Computed values

| Crystal | Space group | lab value | Theory | Result |
|---|---|---|---|---|
| NaVCl$_{3}$ | Cmcm | - | r²SCAN+U+rVV10 | largest atomic moment 2.42 μB; magnetisation 0.00 T; lead of parallel spins over the best other order -79 meV per magnetic atom |
| ZnNi$_{2}$O$_{4}$ | I4$_{1}$/amd | - | r²SCAN+U | density 5.93 g/cm³; energy above competing phases -26 meV/atom |
| Fr2KSbCl6 | Fm-3m | - | HSEsol | theoretical least direct gap 4.13 eV; theoretical band gap with spin-orbit coupling 3.99 eV; density 3.92 g/cm³; energy above competing phases 13 meV/atom |
| rhombohedral KIO$_{3}$ | R3m | KIO3 (P1): volume 17.78 Å³/atom (diffraction) | r²SCAN | volume 17.9 Å³ per atom |
| ZnSeO$_{3}$ | R-3 | ZnSeO3 (α): density 3.94 g/cm³ | r²SCAN+rVV10 | density 4.91 g/cm³; cohesive energy 3.77 eV/atom |
| Rb2KCrF6 | Fm-3m | - | GGA-PBE | theoretical band gap 2.47 eV |
| ZrI$_{2}$ | R3m | - | diffusion Monte Carlo on cohesion (with LDA's fixed nodes) | cohesive energy by diffusion Monte Carlo 3.98 eV per atom |
| ThPd2Al3 | P6/mmm | - | r²SCAN | density 8.03 g/cm³; energy above competing phases -73 meV/atom; states at Fermi level 0.297 per eV per atom |
| Rb$_{2}$AgAuCl$_{4}$ | Fmmm | - | r²SCAN+rVV10 | magnetic moment 0.00 μB per atom |
| Pt$_{2}$ZnP | Pmn2$_{1}$ | - | r²SCAN | volume 15.2 Å³ per atom |
| HfZrTi4 | P6mm | - | r²SCAN | formation energy 0.03 eV per atom |
| ScIrSn | P-62m | - | r²SCAN | formation energy -0.86 eV per atom |